monoclinic SnSb<sub>3</sub>Te<sub>6</sub> [Cm], two-dimensional structure, 1 layer by SOGGA → calculated band gap 0.00 eV
tetragonal Ti<sub>8</sub>Ta [I4/mmm], (110) facet, 12.2 Å film by PBEsol+DMFT → calculated band gap 0.00 eV
orthorhombic Rb<sub>4</sub>IBr<sub>3</sub>F<sub>4</sub> [Amm2] by r²SCAN → calculated band gap 2.25 eV
rhombohedral YScO<sub>2</sub> [R-3m] by HSE06 → calculated band gap 0.00 eV
rhombohedral ScHfN<sub>2</sub> [R-3m] by PBEsol → calculated band gap 0.00 eV
monoclinic LaNiO<sub>3</sub> [C2/c] by HSE06 → calculated band gap 0.00 eV; vs experiment: LaNiO3 (R-3c): band gap = 0 eV (a metal, no gap)
TiSn3S3Se5 [Pm] by HSEsol+SOC → calculated band gap 0.69 eV
tetragonal ZrNiGe [P4/nmm] by PBEsol → calculated band gap 0.00 eV